Calculated properties

Formula, Symmetry, System, observed, Method, Result
δ-NbN, -, -, bulk modulus 319 GPa (on a polycrystal), GGA-PBE, bulk modulus B_0 309 GPa
Cu2GaAlO4, "P-3m1, No. 164", -, -, GGA-PBEsol, a-axis lattice constant 2.912 Å; lattice constant c 11.37 Å; crystallographic density D_x 5.726 g cm⁻³; average nearest-neighbor distance ⟨d_NN⟩ 1.875 Å
ordered Hf0.75Zr0.25O2, "P-4m2, No. 115", -0.75% equibiaxial strain in (100), -, GGA-PBEsol, m_e* 0.90 m_0
Al6As2PSb3, "Cm, No. 8", under +1.5% shear between [100] and [010], -, GGA-PBEsol, average nearest-neighbor distance ⟨d_NN⟩ 2.480 Å; shortest P–neighbor distance in the first coordination shell 2.386 Å; first-shell P bond distance (max.) 2.455 Å
CuZnS2, "P3m1, No. 156", -, -, GGA-PBEsol, elastic stiffness c13 59.21 GPa; elastic stiffness c33 157.8 GPa; elastic stiffness c44 21.77 GPa
HgTe, "F-43m, No. 216", -, melting point 686 °C, r²SCAN, m.p. 813.8 K
4H-ZnS, P63mc, -2.25% biaxial strain in the (0001) plane, -, PBE+D3(BJ), E(ε) − E(0) 8.710 meV per atom; avg. in-plane stress (+ = tension) -3.347 GPa
Fe9CoPtPd, "Pm, No. 6", -, -, PET-OMat-S (machine-learned potential), lowest zone-center optical phonon frequency (negative if imaginary) 70.79 cm⁻¹